MS2 run on CsCl-type AuTm (Pm-3m) finished: lattice parameter along the a axis = 3.497 Å [measured: a = 3.516 Å (CsCl type, 298 K)]
PBE+D3 run on Ge3Lu5 (P63/mcm) finished: volume = 22 A^3/atom
HSEsol run on gallium antimonide finished: C33 = 92.7 GPa, C44 = 47.2 GPa, C66 = 47.2 GPa [measured: C44 43.2 GPa (cubic)]
PBE+U run on lithium trivanadate (P21/m) finished: calculated E_g^dir = 2.10 eV
MS2 run on tolbachite (copper(II) chloride) finished: spin magnetic moment μ_S on the copper atom = 0.61 Bohr magnetons [measured: ordered moment 0.5 μB (monoclinic layered, for Cu, 2 K, neutron powder diffraction)]
G0W0@r²SCAN run on diamond-cubic Ge (Fd-3m), on the r2SCAN structure finished: calculated energy band gap = 0.8 eV
vdW-DF3-opt2 run on BaFeO10Si4 (P4/ncc) finished: bulk modulus B = 86 GPa [measured: bulk modulus 62 GPa (gillespite I (tetragonal), single crystal, isothermal, static compression)]
evGW0 run on Ba2O15P5Rb (Pc), structure relaxed at the r²SCAN level finished: calculated energy band gap = 9.2 eV
HISS run on CeP12Ru4 (Im-3), structure relaxed at the r²SCAN level finished: calculated E_g^dir = 0.29 eV [measured: band gap 0.08 eV (filled skutterudite, NMR)]
MS2 run on scheelite-type lead tungstate (I41/a) finished: ΔE_f = -1.9 eV atom⁻¹ [measured: formation enthalpy -268.1 kcal/mol (stolzite)]
PBE run on lorandite (AsS2Tl) finished: lattice parameter along the a axis = 6.322 Å, cell length b = 11.655 Å, unit cell dimension c = 13.087 Å, β = 105.76 °
PBE0 run on monoclinic gallium oxide (remark: of the electrons alone, at long wavelengths) finished: optical refractive index = 1.89, Δn = 0.0371 [measured: refractive index 1.95 (β, at 800 nm, approximate, anisotropy very small)]
r²SCAN+D3 run on AsCNb2 MAX phase finished: ΔE_f = -0.8 eV atom⁻¹
r²SCAN+D4 run on Nb3Se5Cl7 (P21/m) finished: lattice parameter along the a axis = 7.737 Å, cell length b = 12.682 Å, unit cell dimension c = 8.170 Å, β = 107.17 °
HSE06 run on rutile titanium dioxide (P42/mnm), structure relaxed at the r²SCAN level finished: calculated E_g^dir = 3.38 eV [measured: smallest direct gap 3.2 eV (rutile)]
AM05 run on thio-LISICON Li4GeS4 finished: lattice parameter along the a axis = 14.104 Å, cell length b = 7.753 Å, unit cell dimension c = 6.140 Å [measured: a = 14.034, b = 7.755, c = 6.15 Å (diffraction, on the paper's own axes)]